formula	space group	case	functional	remark	maximum zone-center phonon frequency (no LO-TO splitting) [1/cm]	expt.
ordered Hg0.125Zn0.875S0.75Te0.25	P3m1, #156	(0001) biaxial strain, ε = +3%	r²SCAN	without LO-TO splitting	328	-
SrTiSb	I4/mmm, #139	at the lattice parameters of SrScSb	HSE06	without LO-TO splitting	180	-
Cd5Hg3S8	P3m1	-2% biaxial strain in the (0001) plane	PET-MAD-S 1.6+D3(BJ) (machine-learned potential)	without LO-TO splitting	314	-
ScNbGe	P4/nmm	-	MACE-MPA-0 (machine-learned potential)	without LO-TO splitting	230	-
BaCu2	P6/mmm, #191	at the lattice parameters of BaAu2	HSE06	without LO-TO splitting	102	-
Hf2SnS4Se2	P-3m1, #164	-	r2SCAN+D3(BJ)	without LO-TO splitting	324	-
D022 TaNi3	I4/mmm, #139	-3.6% biaxial strain in (001), no Poisson relaxation	r²SCAN	without LO-TO splitting	301	-
Ca2HgP2	I4/mmm, #139	-	SOGGA	without LO-TO splitting	354	-
InN	F-43m	-1.6% biaxial strain in the (001) plane	vdW-DF2	without LO-TO splitting	423	InN (F-43m): highest zone-centre phonon = 457 cm⁻¹ (film, Raman scattering)
ordered PtS0.6SeTe0.4	P3m1, #156	at 8 GPa	r2SCAN+D3(BJ)	without LO-TO splitting	324	-
tantalum diboride (TaB2)	Pmmn, #59	-	GGA-PBEsol	without LO-TO splitting	722	-
carbon dioxide (CO2)	Pna2_1, #33	-	r²SCAN	without LO-TO splitting	1252	CO2 (alpha-CO2 (cubic), Pa-3): highest zone-centre phonon = 2344 cm⁻¹ (film, 65 K, infrared transmission spectroscopy)
tin(IV) iodide (SnI4)	P-43m, #215	-	rev-vdW-DF2	without LO-TO splitting	192	-
Ba2ZrTiS6	Fm-3m	-	BLYP	without LO-TO splitting	412	-
cadmium pyroantimonate (Cd2Sb2O7)	Fd-3m, #227	-	r2SCAN+D3(BJ)-ATM	without LO-TO splitting	838	-
LiLa2NbO6	R3, #146	-	GGA-PBEsol	without LO-TO splitting	728	-